First-principles data

According to HISS, Sr2CoO3Cl (space group P4/nmm) (spins alternating (100) planes) (remark: doubtful) has a mean atomic volume of 15.1 Å³/atom. Experimentally, Sr2CoO3Cl (P4/nmm) has a volume of 15.57 Å³/atom (diffraction).